Calculated properties

cubic CaLiZrIn (F4̄3m) was studied in GGA-PBEsol, where its E_form equals 0.0 eV atom⁻¹.
orthorhombic Ti₃WO₈ (Immm) was studied in r²SCAN, where its near-Fermi-level density of states (DOS, window half-width ≈ 0.4 eV) equals 0.389 states/eV per atom, its spin polarization around the Fermi energy equals 57.03 % and its maximum site-projected spin moment equals 0.589 μB.
SiO2 (I-4) was studied in DD-RSH-CAM, where its theoretical E_gap equals 11.2 eV. When SiO2 (amorphous, fused silica) is measured, the band gap is 9.0 eV (298 K).
4Hb-tantalum disulphide ((112̄0) biaxial strain, ε_∥ = -2.25%, ε_⊥ = 0) was studied in DFT-LDA, where its near-Fermi-level density of states (DOS, window half-width ≈ 0.4 eV) equals 0.509 states/eV per atom.
Within PET-OMat-S (machine-learned potential), orthorhombic ordered YPd₂Sn₀.₅Si₁.₅ (Amm2) (remark: without LO-TO splitting) is found to have a top zone-centre optical mode of 416 cm-1.
Within GGA-PBEsol, orthorhombic bismuth antimonate (Cmc2₁) is found to have an E_form of -1.4 eV atom⁻¹.
rhombohedral Ni₃PtAu₄ (R3̄m) was studied in GGA-PBEsol, where its elastic stiffness c13 equals 147.7 GPa, its elastic stiffness c33 equals 313.9 GPa, its elastic stiffness c44 equals 58.79 GPa, its frequency of the highest optical mode at Γ in the computed cell equals 227.5 cm-1, its maximum site-projected spin moment equals 0.373 μB and its alloy formation enthalpy from the R3̄m parent compounds PtAu and NiAu equals -3.174 meV atom⁻¹.
Within TM, monoclinic ScHf₂Zr₂ (C2/m) is found to have a near-Fermi-level density of states (DOS, window half-width ≈ 0.4 eV) of 1.401 states/eV per atom and an alloy formation enthalpy from the I4/m parent compounds ScZr₄ and ScHf₄ of 0.319 meV atom⁻¹.
Within vdW-DF2, trigonal Sr₂SI₂ (P3̄m1) (remark: without LO-TO splitting) is found to have a top zone-centre optical mode of 208 cm-1.
tetragonal TaRh₂Cu (P4/mmm) was studied in GGA-PBEsol, where its mean ρ_0 × λ over crystal directions equals 29.63 10⁻¹⁶ Ω m², its in-plane ρλ product equals 28.05 10⁻¹⁶ Ω m², its ρ_0 × λ (∥ c) equals 33.37 10⁻¹⁶ Ω m², its ν (Hill average) equals 0.303, its v_L (polycrystal) equals 5.519 km s⁻¹ and its v_t (polycrystal) equals 2.934 km s⁻¹.
Within GGA-PBEsol, Sn2CSi (P-6m2) is found to have an E_form of 0.7 eV atom⁻¹.
Within PET-OMAD-S (machine-learned potential), tetragonal iridium(IV) oxide (P4₂/mnm) (-2% [100] uniaxial strain) is found to have a V/N of 10 Å³/atom. Measurements on unstrained IrO2 (P42/mnm) find a volume of 10.68 Å³/atom (diffraction).
Within PET-OMAD-S (machine-learned potential), trigonal GaB₂NP₂ (P3m1) is found to have a V/N of 12 Å³/atom.
Within HSE, monoclinic MgAg₂Al₂ (C2/m) (under an applied pressure of 4.5 GPa) is found to have a minimum optical phonon frequency ω_min at the Γ point (imaginary modes negative) of 66.83 cm-1.
ScTiCu4SiAl (P4/mmm) was studied in PET-OMAD-S (machine-learned potential), where its elastic stiffness c44 equals 64.59 GPa, its ν (Hill average) equals 0.368, its v_L (polycrystal) equals 5.290 km s⁻¹, its v_t (polycrystal) equals 2.417 km s⁻¹ and its Debye temperature from elastic wave velocities equals 341.5 K.
Within BLYP, tetragonal Ti₆Fe₄ZnIn (I4/mmm) is found to have a near-Fermi-level density of states (DOS, window half-width ≈ 0.4 eV) of 0.755 states/eV per atom.